DFT results

SnCdS2 (tin cadmium sulfide) (P4/mmm), uniaxial strain ∥ [100]: +3%; PBEsol (remark: without LO-TO splitting); top optical phonon 203 cm-1
HfPtS4 (P2/m); rev-vdW-DF2 (remark: without LO-TO splitting); top optical phonon 342 cm-1
c-Zr3N4 (I-43d); PBEsol (remark: without LO-TO splitting); top optical phonon 651 cm-1
YGaAl2N4 (yttrium gallium aluminum nitride) (P3m1), uniaxial strain ∥ [0001]: -3%; PBE (remark: without LO-TO splitting); top optical phonon 804 cm-1
PdNiTe4 (palladium nickel telluride) (P2/m); vdW-DF-C09 (remark: without LO-TO splitting); top optical phonon 232 cm-1
KTlBr2 (potassium thallium bromide) (P-3m1), keeping the KTlI2 lattice; LDA (remark: without LO-TO splitting); top optical phonon 97 cm-1
Ir-Cu-Al compound IrCuAl2 (P4/mmm), under biaxial strain of -3% in the (100) plane, other dimensions fixed; PBE (remark: without LO-TO splitting); top optical phonon 421 cm-1
IrMoO5 (iridium molybdenum oxide) (Pmma); PBEsol (remark: without LO-TO splitting); top optical phonon 845 cm-1
Ga2PSb (P3m1), keeping the In2PSb lattice; MACE-MPA-0 (machine-learned potential) (remark: without LO-TO splitting); top optical phonon 269 cm-1
LaLuAl2O6 (lanthanum lutetium aluminum oxide) (I-42m); MACE-MPA-0 (machine-learned potential) (remark: without LO-TO splitting); top optical phonon 748 cm-1
SiO2 (P6222), biaxially strained by +1.5% in the (10-10) plane; non-SCC DFTB (tight binding) (remark: without LO-TO splitting); top optical phonon 1201 cm-1; vs experiment: unstrained SiO2 (rutile (stishovite), P42/mnm): highest zone-centre phonon 967 cm⁻¹ (Raman scattering)
Ca6BiSbN2 (Fm-3m); LDA (remark: without LO-TO splitting); top optical phonon 436 cm-1